Computed values

Zr-Ni-Ga compound Zr$_{6}$NiGa$_{2}$ (space group No. 189), neutral point defect Ga$_\text{i}$, pure-element reservoirs, 27-atom supercell by optB88-vdW (remark: doubtful: it includes the strain energy of another functional's geometry) -> ΔE$_{f}$ 0.9 eV
orthorhombic cesium lead bromide by PET-MAD-S 1.6 (machine-learned potential) -> atomic volume 38 Å^3/atom; vs observed: volume = 39.83 Å³/atom (diffraction)